With DFT (PBEsol), we obtain for HZO (HfZrO4) [P21/m] (uniaxial strain ∥ [100]: +1%, transverse dimensions constant) a calculated band gap of 4.2 eV.
Calculations on BaSrHfSnO6 [P4/nmm] with PBE0@PBE yield a calculated band gap of 5.0 eV.
With DFT (PBEsol), we obtain for MgZnO2 [C2/m] a calculated band gap of 2.2 eV. Experimentally, MgZnO2 (alloy, P63mc) has a band gap of 4.5 eV (film).
With HSE06@PBE, we obtain for Ga3P2Sb [I-4m2] a calculated band gap of 1.2 eV. In the lab, Ga3P2Sb (alloy, F-43m) shows a band gap of 1.65 eV (film).
Calculations on paraelectric LN (biaxially strained by -3% in the (0001) plane) with rev-vdW-DF2 yield a calculated band gap of 2.5 eV. Experiment gives unstrained LiNbO3 (R3c) an optical gap of 3.78 eV (single crystal, indirect, non-reduced crystal, optical absorption).
With LAK, we obtain for NbRu2Al [Fm-3m] a calculated band gap of 0.0 eV.
Calculations on Y3GaN4 [Cmmm] with DFT (PBE) yield a calculated band gap of 0.6 eV.
With HSE06@PBE, we obtain for Ge3Si3N8 [Pm] (+1% axial strain in the [001] direction) a calculated band gap of 4.6 eV.
With rev-vdW-DF2, we obtain for hafnium tetrachloride (HfCl4) [P2/c] a calculated band gap of 3.8 eV.
Calculations on BaSnNb2O6 [P4/mmm] ((001) plane strained biaxially by -3%, remaining dimensions unchanged) with DFT (PBE) yield a calculated band gap of 0.0 eV.
Calculations on Pb2TiSnO6 [P4/mmm] with DFT (PBE) yield a calculated band gap of 2.2 eV.
Calculations on VNbC2 [R-3m] with TPSS yield a calculated band gap of 0.0 eV.
With DFT (PBE), we obtain for Cd2SnGeO6 [R3] (with the lattice vectors of Zn2SnGeO6) a calculated band gap of 1.9 eV.
With DFT (PBE), we obtain for HfZr7N8 [I4/mmm] (+2% uniaxial strain along [100]) a calculated band gap of 0.0 eV.
Calculations on yttrium orthoaluminate (YAlO3) [R32] (biaxially strained by +1% in the (0001) plane) with HSE06@PBE yield a calculated band gap of 5.8 eV.
With HSE06@PBE, we obtain for lithium arsenide (Li3As) [P6/mmm] a calculated band gap of 1.5 eV.
With HSE06@PBE, we obtain for In2AlP3 [P3m1] (on the lattice of In2AlAs3) a calculated band gap of 1.3 eV.
Calculations on K2Al2SSe3 [P3m1] (on the lattice of Tl2Al2SSe3) with HSE06 hybrid DFT yield a calculated band gap of 0.7 eV.
With DFT (PBE), we obtain for PZT 50/50 (Pb2ZrTiO6) [I4/m] (biaxially strained by -1.2% in the (001) plane) a calculated band gap of 2.1 eV.
With r2SCAN+D3(BJ)-ATM, we obtain for HfTiO4 [Cmmm] a calculated band gap of 2.6 eV. Experiment gives HfTiO4 (orthorhombic, Pbcn) an optical gap of 3.42 eV (film, annealed, indirect allowed transition, XPS Hf:Ti 0.38:0.62, optical absorption).
With DFT (PBE), we obtain for Fe9Co7 [Pm-3m] a calculated band gap of 0.0 eV.
With mBJ, we obtain for Cd5HgS5Se [P3m1] (under an applied pressure of 0.5 GPa) a calculated band gap of 1.6 eV.
With GW (G₀W₀@PBE), we obtain for HfSnO4 [Cmmm] (biaxially strained by -1% in the (001) plane) a calculated band gap of 4.1 eV.
With HSE06@PBE, we obtain for BiAl3O6 [Cm] a calculated band gap of 1.4 eV.
Calculations on InGa2AlAs4 [R3m] with PBE+D3(BJ) yield a calculated band gap of 0.0 eV.
With DFT (PBEsol), we obtain for titania (TiO2) [Pca21] (with the lattice vectors of ZrO2) a calculated band gap of 2.0 eV. In experiments on unstrained TiO2 (phase not stated), the band gap is 3.0 eV (298 K).
Calculations on HfTiN2 [P4/mmm] (+1.2% shear strain between [100] and [001]) with DFT (PBE) yield a calculated band gap of 0.0 eV.
With optB88-vdW, we obtain for delafossite silver indium oxide [R-3m] a calculated band gap of 0.2 eV. When it is measured, the optical gap is 1.9 eV (optical onset).
Calculations on InPS2 [P-6m2] with HSE06 hybrid DFT yield a calculated band gap of 0.0 eV.
With r2SCAN meta-GGA, we obtain for Zr4HfN5 [R-3m] a calculated band gap of 0.0 eV.
Calculations on titanium monoselenide (TiSe) [P63/mmc] (biaxially strained by +1.2% in the (0001) plane) with r2SCAN+rVV10 yield a calculated band gap of 0.0 eV.
With HSE06 hybrid DFT, we obtain for an atomically thin sheet of Bi3SbTe6 a calculated band gap of 1.3 eV.